According to GAM, Se substituting for S in RaS2 [C2/c] (1 in 16) (remark: doubtful: it includes the strain energy of another functional's geometry) has a substitution energy E_sub of 0.23 eV.
According to mBEEF, tetragonal La4Cu4O4SSe3 [#99] has a calculated largest energy gap near the Fermi level of 1.972 eV and a calculated HOMO-LUMO energy gap ΔEHL of 1.972 eV.
According to DFT-LDA, Si_In (next to 3 As and 1 Sb) in tetragonal In8As7Sb [#115] (1 of 16 replaced) (remark: doubtful: it includes the strain energy of another functional's geometry) has a substitution energy E_sub of 1.09 eV.
At the r2SCAN meta-GGA level, In substituting for Zn (site 2 of 3) in Zn2SiO4-V [Imma] (1 in 8) shows a substitution energy E_sub of 2.23 eV.
At the MACE-MPA-0 (machine-learned potential) level, cubic V4AgTe8 [#216] shows a G_VRH of 19.07 GPa, a polycrystalline Young's modulus (Hill) of 49.82 GPa, an elastic modulus C11 of 62.57 GPa, an elastic modulus C12 of 32.97 GPa, an elastic modulus C44 of 22.60 GPa and a Poisson's ratio (Hill) of 0.306.
At the TM level, the (001) monoclinic RhPt8Al2 surface [#12] (film 17.7 angstroms in thickness) (remark: doubtful: it includes the strain energy of another functional's geometry) shows a surface energy σ of 2.30 J m⁻².
According to r2SCAN+SOC, the (100) orthorhombic PtAu surface [#65] (film 5.6 angstroms in thickness) has an E_vac − EF of 5.06 eV.
At the DFT (PBEsol) level, the (100) tetragonal UIrSi3 surface [#107] (film 6.2 angstroms in thickness) shows a surface energy σ of 1.67 J m⁻².
According to MS-B86bl, Sn_Bi in tetragonal NaMnBi [#129] (1 of 8 replaced) (remark: doubtful) has a net spin magnetic moment per cell of 0.078 μB and a maximum spin magnetic moment on a single atom of 3.988 μB.
According to r2SCAN meta-GGA, cubic Ti4SnTe8 [#216] (remark: doubtful) has an enthalpy of formation of -0.72 eV/atom.
According to HSE06 hybrid DFT, orthorhombic GaAl4Se7 [#31] (remark: doubtful: the average over energy may be far from the value at the Fermi level itself, and can even change the other way) has a density of states within about 0.4 eV of the Fermi energy of 0.225 states/eV per atom.
At the HSE06 hybrid DFT level, monoclinic dilithium cuprate [#12] (remark: doubtful) shows a calculated largest energy gap near the Fermi level of 2.911 eV.
At the HSE06 hybrid DFT level, the (110) tetragonal Co5Ga4Al surface [#123] (film 4.0 angstroms in thickness) shows a net spin moment of 0.84 μB per atom.
According to r2SCAN meta-GGA, the (110) orthorhombic BaYAgSe3 surface [#63] (film 8.1 angstroms in thickness) has a surface energy σ of 0.60 J m⁻².
According to DFT-LDA, tetragonal Ge4Si [#141] has a calculated largest energy gap near the Fermi level of 0.305 eV and a calculated HOMO-LUMO energy gap ΔEHL of 0.305 eV. Experimentally, Ge0.8Si0.2 (diamond, random alloy, Fd-3m) has a band gap of 0.85 eV (300 K).
According to DFT (PBEsol), Ag substituting for Au (7-fold site) in Au4Sn2Sb [P21/m] (1 in 16) has a substitution energy E_sub of 0.37 eV.
According to r2SCAN+rVV10, cubic K2ScRuO6 [#225] has a density of states within about 0.4 eV of the Fermi energy of 0.389 states/eV per atom.
At the LDA+SOC level, a two-dimensional (2D) nanosheet of trigonal SbTeCl [#156] (3 layers thick) (remark: doubtful) shows an E_vac − EF of 6.77 eV.
According to r2SCAN meta-GGA, a neutral Se-on-Pb antisite (site 3 of 4) in Pb4SnSe4Te [Cm] (30-atom cell) has a mean outward relaxation of the nearest neighbours around the defect of 0.053 Å and a maximum change in position of a host atom of 0.222 Å.
According to r2SCAN+D3(BJ)+SOC, Sc_Sn (10-fold site) in hexagonal Pt2Sn3 [#194] (doped with 16.7% scandium) has a density of states within about 0.4 eV of the Fermi energy of 0.269 states/eV per atom.
At the r2SCAN meta-GGA level, monoclinic AgHg2InSe3S [#8] shows an enthalpy of formation of -0.38 eV/atom.
At the HSE06+D3 level, a sheet of RhSeI [P21/m] (1 layer) shows a cleaving energy of 0.22 J m⁻².
At the r2SCAN+rVV10 level, Zr2CoPtCu2Al2 [P-4m2] shows a density of states within about 0.4 eV of the Fermi energy of 0.557 states/eV per atom.
According to r2SCAN meta-GGA, V_Al^0 (site 3 of 3) in rhombohedral GaAl3As2Sb2 [#160] (32-site supercell, all Δμ = 0 relative to the elemental phases) (remark: doubtful) has an E_f of 2.72 eV.
At the r2SCANh level, Zn_i^0 in orthorhombic CsCdZn3As3 [#25] (supercell size: 32 atoms) (remark: doubtful) shows a net spin magnetic moment per cell of 0.500 μB and a maximum spin magnetic moment on a single atom of 0.131 μB.
According to DFT (PBEsol), tetragonal Ti5In4Al [#123] has a density of states within about 0.2 eV of the Fermi energy of 0.871 states/eV per atom, a G_VRH of 64.15 GPa, a polycrystalline Young's modulus (Hill) of 161.5 GPa, an elastic modulus C11 of 199.7 GPa, an elastic modulus C12 of 54.75 GPa and an elastic modulus C13 of 82.99 GPa.
According to optPBE-vdW, the (10-10) hexagonal Zr6CuAs2 surface [#189] (film 19.2 angstroms in thickness) has a density of states within about 0.2 eV of the Fermi energy of 1.023 states/eV per atom.
At the PET-OMat-S (machine-learned potential) level, Y_i^0 in tetragonal Y2Au3AgGa4 [#115] (30-site supercell, all Δμ = 0 relative to the elemental phases) shows an E_f of 1.08 eV.
According to r2SCAN+SOC, the (0001) rhombohedral Ag6Al surface [#148] (film 4.7 angstroms in thickness) (remark: doubtful: it includes the strain energy of another functional's geometry) has a surface energy σ of 0.90 J m⁻².
At the r2SCAN meta-GGA level, Ge_Cd in zinc blende cadmium(II) selenide (1 of 16 replaced) shows a lattice parameter a of 6.147 Å, a mean distance between the dopant and its 4 nearest neighbours of 2.704 Å and a ΔV_atom/V_atom of 0.645 %.
At the r2SCAN+D3(BJ)-ATM level, a two-dimensional (2D) nanosheet of orthorhombic scandium oxide bromide [#59] (3 layers thick) shows a conduction band minimum below the vacuum level of 3.87 eV.
At the SevenNet-0 (machine-learned potential) level, tetragonal NbMo5Pt2 [#115] shows a G_VRH of 51.59 GPa, a polycrystalline Young's modulus (Hill) of 144.6 GPa, a maximum zone-centre vibrational frequency of the computational cell of 253.5 1/cm, a ΔE_mix vs. Pm-3n Mo3Pt and Pm-3n Nb3Pt of -39.28 meV/atom, a Poisson's ratio (Hill) of 0.401 and a vL (polycrystal) of 5.035 km s⁻¹.